| compound | symmetry | case | theory | remark | energy of formation [eV per atom] | expt. |
|---|---|---|---|---|---|---|
| GePbSi2C3Sn | Pm | - | r2SCAN | - | 0.6 | - |
| SrSi2 | P4332 | - | PBEsol | doubtful: it includes the strain energy of another functional's geometry | -0.4 | SrSi2 (I41/amd): formation enthalpy -120.9 kJ/mol (298 K, Knudsen effusion mass spectrometry and weight loss) |
| CoNi2Cu | Pmm2, #25 | - | WC | doubtful: it includes the strain energy of another functional's geometry | 0.1 | - |
| WReSe4 | Cm, #8 | - | optB88-vdW | - | -0.3 | - |
| ZrSc3InGa | P3m1 | - | PBE | - | -0.4 | - |
| GaSBr | Pmmn, #59 | sheet, 1L nanosheet | PET-OMat-S+D3(BJ) (machine-learned potential) | - | -0.8 | - |
| ordered PtGe0.5Si0.5 | Pmc2_1, #26 | - | PBE | - | -0.6 | - |
| RbNaHI | P4mm, #99 | - | AM05 | - | -0.9 | - |
| Ga2AlSbAs2 | I-4m2, #119 | - | r²SCAN+D3(BJ) | doubtful: it includes the strain energy of another functional's geometry | -0.4 | - |
| ordered Sn0.625Ge0.125Si0.25 | I-42m, #121 | - | r2SCAN | - | 0.1 | - |
| ordered PbGe0.5Si0.5O4 | I-4, #82 | - | PBEsol | - | -1.5 | - |
| SnSi3 | P3 | - | PBE | - | 0.1 | - |
| In2GaAl3P6 | P31m, #157 | - | PBE+D3(BJ) | doubtful: it includes the strain energy of another functional's geometry | -0.4 | - |
| ordered Al0.7In0.1Ga0.2P | Pm, #6 | - | r²SCAN+D3(BJ)-ATM | doubtful: it includes the strain energy of another functional's geometry | -0.6 | - |
| ordered Cd0.625Hg0.25Zn0.125Se | Cm, #8 | - | optB88-vdW | doubtful: it includes the strain energy of another functional's geometry | -0.5 | - |
| ordered HfS0.5SeTe0.5 | Pm, #6 | - | LDA | doubtful: it includes the strain energy of another functional's geometry | -1.3 | - |